Simulation summary

(010) Ga2SSe2 surface (space group Cm), 11.3 Å film | HSE06 | mean NN distance 2.309 Å | separation of the film's two opposite outermost atomic planes 11.19 Å | minimum interatomic distance 2.176 Å
Be6Cd2Zn4Te11Br (space group P3m1), far pair | HSE06 (remark: doubtful: it includes the strain energy of another functional's geometry) | E_int of the pair (< 0 for attraction) -1.783 eV
MgY2Zn4 (space group C2/m) | PBEsol | density of states N(E) averaged over approximately EF ± 0.4 eV 0.579 states/eV per atom | Hill shear modulus 38.75 GPa | VRH Young's modulus 98.18 GPa | VRH Poisson's ratio 0.267 | polycrystalline P-wave velocity 4.633 km s⁻¹ | shear sound speed (polycrystalline) 2.612 km s⁻¹
wolframite-type MgMoO4 | HSE06 | calculated largest gap near EF 3.924 eV | calculated HOMO-LUMO gap 3.924 eV; vs experimental value: MgMoO4 (C2/m): band gap = 4.97 eV (single crystal, optical absorption edge)
Zn6Cd2SeTe7 (space group Pmm2) | PBEsol | V/N 29 Å³ per atom
Ti2NbSi6 (space group C222), (001) surface, 6.6 Å film | HSE06 | electron work function 3.9 eV
BiPO4 (space group Cmcm), Se substituting for O (site 2 of 2), 3.12% Se | r2SCANh+SOC | calculated largest gap near EF 3.911 eV | calculated HOMO-LUMO gap 3.911 eV; vs experimental value: undoped BiPO4 (P21/c): band gap = 4.49 eV (powder, diffuse reflectance)
ordered In0.5Ga0.5As (space group R3), v_As^{0} (site 1 of 4), 32-atom cell | r2SCAN | maximum site-projected spin moment 0.072 μ_B
TiNb2Ru3 (space group P4/mmm), (110) surface, 4.3 Å film | r2SCAN+SOC | electron work function 4.4 eV
La2O3 (space group R-3c) | AM05 | single-crystal elastic constant C44 43.89 GPa | VRH Poisson's ratio 0.316 | polycrystalline P-wave velocity 5.190 km s⁻¹ | shear sound speed (polycrystalline) 2.689 km s⁻¹ | ΘD (elastic) 345.8 K; vs experimental value: La2O3 (P-3m1): Debye temperature = 433 K
Ca3Au8Sn3 (space group P-1), Au_Sn^{0} (8-fold site), 28-atom cell, from the pure elements | PBEsol | defect formation energy 0.4 eV
(110) AuPb3 surface (space group I-42m), 8.5 Å film | HSE12s | electron work function 3.7 eV
LaRhGe (space group C2/m) | r2SCAN | ΔHf -0.9 eV atom⁻¹
Be2Zr (space group P6/mmm) | PBEsol | density of states N(E) averaged over approximately EF ± 0.2 eV 0.652 states/eV per atom | avg. Fermi velocity vF 3.962 10⁵ m/s
Pt7Sn3 (space group C2/m) | PBEsol | calculated E_gap 0.0 eV
(010) Sc3GeTe2 surface (space group C2/c), 6.0 Å film | PBEsol | electron work function 3.7 eV
(100) orthorhombic CaVO3 surface (space group Pnma), 10.6 Å film | LDA (remark: doubtful: it includes the strain energy of another functional's geometry) | E_surf 1.6 J m⁻²
SnHgSe2 (space group R3m), two-dimensional crystal, 1 layer | LDA | energy of cleavage 0.3 J m⁻²
(100) MgZrRh surface (space group P4/nmm), 13.0 Å film | r2SCAN | mean NN distance 2.719 Å | separation of the film's two opposite outermost atomic planes 11.71 Å | minimum interatomic distance 2.574 Å
SrRh2Sn2 (space group I4/mmm) | PBEsol | lowest zone-centre optic mode frequency (negative when imaginary) 89.62 1/cm
NbFeRh6 (space group P4/mmm), Mn_Fe, 1 in 4 | r2SCAN+rVV10 (remark: doubtful: it includes the strain energy of another functional's geometry) | energy of substitution -0.5 eV
Nb5BGe3 (space group P63/mcm) | PBEsol | density of states N(E) averaged over approximately EF ± 0.4 eV 0.485 states/eV per atom
CdHg2S2Se (space group C2), Cu_i^{0}, 24-atom cell | mBEEF | calculated largest gap near EF 0.800 eV | calculated HOMO-LUMO gap 0.000 eV
ordered HgSi0.5Ge0.5O3 (space group R-3) | MACE-MPA-0 (machine-learned potential) | ΔHf -1.3 eV atom⁻¹